Computed values

Crystal  Space group  System  Theory  Remark  Result  measured
HfZrTaS6  -  P substituting for S (next to 1 Hf and 2 Zr) in a sheet, 1 in 18  BEEF-vdW  -  substitution energy 1.82 eV  -
CaFe2Si2  I4/mmm, tetragonal  (101) facet, 7.2 Å film  DFT-PBEsol  -  surface energy 1.95 J/m2  -
Cs3F2Cl  P-3m1  (10-10) surface, 11.4 Å film  DFT-HSE06  -  electron affinity 1.06 eV  -
Al3NiRh2  P4/mmm, tetragonal  -  DFT-r2SCAN  -  lattice constant a 2.962 Å; lattice constant c 8.714 Å; density 7.501 g/cm³; mean distance to the nearest neighbour 2.537 Å; shortest distance between two atoms 2.500 Å  -
AuIn3Rh2Y3  P-62m, hexagonal  -  DFT-PBEsol  -  bulk modulus 104 GPa  -
FrLuSe2  -  (11-20)-oriented slab, about 8 Å thick (on the ordered crystal's own axes), with Tl for the outermost Fr  DFT-HSE06  -  electron affinity 3.23 eV  -
MoTaW2  Immm, orthorhombic  V_Ta[0], 36-atom cell, from the pure elements  PET-OMat-S (machine-learned potential)  -  formation energy 4.38 eV  -
InTeS2  R-3m  -  r2SCAN-L  -  calculated band gap 0.00 eV  -
O6Sc2SrTi  Pmn2_1, orthorhombic  Y_Sr, 1 in 4  DFT-HSE06  -  lattice constant a 7.890 Å; lattice constant b 5.616 Å; lattice constant c 5.342 Å; mean distance from the doped site to its 8 nearest neighbours 2.466 Å; change in volume per atom -0.256 %  -
cubic perovskite BaNbO3  -  Sb_Nb, 1 in 7  DFT-PBEsol  -  density of states within about 0.4 eV of the Fermi level 0.220 states/eV per atom  -
CoCu2Sc3  Cmmm, orthorhombic  -  HSE12s  -  calculated band gap 0.00 eV  -
InN  F-43m, cubic  Na_In, 1 in 16  PBEsol+SOC  -  net spin moment of the cell 1.929 μB; largest spin moment on one atom 0.232 μB; largest orbital moment on one atom, in size 0.000 μB  -
Hf5MnRh4  P4/mmm, tetragonal  (110) facet, 9.0 Å film  DFT-HSE06  doubtful  density of states within about 0.2 eV of the Fermi level 0.375 states/eV per atom  -
stannite CdCu2SnTe4  -  Ti_Cd, 1 in 4  vdW-DF2  doubtful  net spin moment of the cell 0.452 μB; largest spin moment on one atom 0.378 μB  -
C2GeNb4Sb  P-6m2, hexagonal  -  DFT-r2SCAN  -  volume 15.2 Å³/atom  -
Hf2N3Y  -  (11-20)-oriented slab, about 10 Å thick (on the ordered crystal's own axes), with Er for the outermost Y  DFT-PBEsol  -  mean distance to the nearest neighbour 2.191 Å; height between the outermost atoms 8.577 Å; distance from a replaced site to the nearest atom of the rest of the film 2.486 Å  -
NiRh2Sc  P4/mmm, tetragonal  Fe_Rh, 1 in 16  DFT-r2SCAN  -  density of states within about 0.4 eV of the Fermi level 0.937 states/eV per atom; spin polarisation near the Fermi level 3.19 %; net spin moment of the cell 4.253 μB; largest spin moment on one atom 3.246 μB  -
GdP  -  (001)-oriented slab, about 8 Å thick, with La for the outermost Gd  DFT-PBEsol  -  magnetic moment 1.16 μB/atom  -
L21 Co2GaMn  -  Cu_Mn, 1 in 8  DFT-PBEsol  -  density of states within about 0.4 eV of the Fermi level 0.757 states/eV per atom; spin polarisation near the Fermi level 32.66 %; net spin moment of the cell 31.16 μB; largest spin moment on one atom 2.641 μB  -
AgCo3Cu3  P6_3mc, hexagonal  Mn_Cu (site 1 of 3), 16.7% Mn  DFT-PBEsol  -  lattice constant a 2.542 Å; lattice constant c 29.25 Å; mean distance from the doped site to its 12 nearest neighbours 2.486 Å; change in volume per atom -0.946 %  -
NiTe  R3m, rhombohedral  -  DFT-PBEsol  -  volume 18.5 Å³/atom  NiTe (P63/mmc): volume 18.45 Å³/atom (diffraction)
Co4CuNi3P4  I-42m, tetragonal  -  DFT-r2SCAN  -  density of states within about 0.4 eV of the Fermi level 0.395 states/eV per atom; energy of mixing from CoNiP and CoCuP in the P4/nmm structure 1.536 meV/atom  -
AlMoRh2  P4/mmm, tetragonal  -  DFT-HSE06  -  calculated band gap 0.00 eV  -
Ba2O6PrSb  R-3, rhombohedral  -  BEEF-vdW  -  largest spin moment on one atom 1.871 μB  -